Calculated properties

Measurements on CdCr2O4 (Fd-3m) find a = 8.589 Å (cubic spinel, single crystal, 10 K, x-ray diffraction). HSE06 gives cubic spinel CdCr₂O₄ a lattice constant a of 8.598 Å.
r2SCANh predicts that α-BeH₂ has a theoretical least direct gap of 6.72 eV.